Crystal; Symmetry; Case; expt.; Theory; Remark; Result
SrMgAg₂Ga₂ (101̄0) surface; P3̄m1; 11.6 Å thick layer; -; AM05; doubtful: it includes the strain energy of another functional's geometry; E_surf 1.12 J m⁻²
Cs2SnCl4Br2; I4/mmm; (100) surface, 15.0 Å film; -; PET-MAD-S 1.6 (machine-learned potential); -; E_surf 0.12 J m⁻²
Pb₃Sn₂Se₂Te₃ (110) surface; C2/m; 8.3 Å thick layer; -; LDA; doubtful: it includes the strain energy of another functional's geometry; E_surf 0.51 J m⁻²
Nb₂Ru₆B; Fm3̄m; -; -; WC; -; computed energy gap 0.00 eV
TaMo₂Si₂C₅; P3m1; neutral Vac_{C} center (site 2 of 5), 40-atom simulation cell; -; r2SCAN; -; "average outward displacement of the defect's nearest neighbors -0.023 Å; largest host-atom relaxation distance 0.427 Å"
Li₃TaO₄ (010) surface; C2/m; 7.6 Å thick layer; bulk Li3TaO4 (alloy, Fm-3m): band gap = 4.65 eV; HISS+SOC; -; computed energy gap 4.27 eV
Nb₂FeNiSn₂; I4̄2d; -; -; r2SCAN; -; mean atomic volume 17.6 A^3/atom
Y₃RhO₇; C222₁; -; -; r2SCAN; -; "N(E) within ~0.4 eV of EF 0.217 states/eV per atom; near-EF spin polarization -81.56 %; largest atomic spin magnetic moment 1.150 μB"